When SrCa2O3 (space group P-3m1) is calculated with GW (G₀W₀@r2SCAN), the theoretical Eg (direct) is 6.34 eV, the VBM quasiparticle weight Z is 0.77, the quasiparticle renormalization factor Z at the CBM is 0.85, the theoretical band gap including spin-orbit coupling is 6.00 eV and the theoretical minimum direct band gap with spin-orbit coupling is 6.32 eV.
When Na2TlBiCl6 (space group R3, no. 146) is calculated with r2SCAN+rVV10, the theoretical Eg (direct) is 4.16 eV and the theoretical band gap including spin-orbit coupling is 2.86 eV.
We ran DFT-HSE06 on NaBiCdO4 (space group Imma, no. 74) and found that its theoretical Eg (direct) is 1.90 eV, its theoretical band gap including spin-orbit coupling is 1.91 eV and its theoretical minimum direct band gap with spin-orbit coupling is 1.93 eV.
We ran DFT-HSE06 on Gd2HfO5 (space group Cmcm, no. 63) and found that its theoretical Eg (direct) is 5.59 eV and its theoretical band gap including spin-orbit coupling is 5.41 eV.
We ran DFT-HSE06 on LaP3O9·3H2O (space group P-6, no. 174) and found that its theoretical Eg (direct) is 7.66 eV and its theoretical band gap including spin-orbit coupling is 7.31 eV.
We ran DFT-HSE06 on Ba2V2O7 (space group C2/m) and found that its theoretical Eg (direct) is 5.00 eV and its theoretical band gap including spin-orbit coupling is 4.88 eV. As measured, Ba2V2O7 (P-1) has a band gap of 3.09 eV (powder, UV-visible absorption edge).
When C12H14Cl2O4 (space group C2/c, no. 15) is calculated with DFT-HSE06, the theoretical Eg (direct) is 2.47 eV and the theoretical band gap including spin-orbit coupling is 2.47 eV.
We ran DFT-HSE06 on RbGaP4O12 (space group C2/m, no. 12) and found that its theoretical Eg (direct) is 6.87 eV and its theoretical band gap including spin-orbit coupling is 6.87 eV.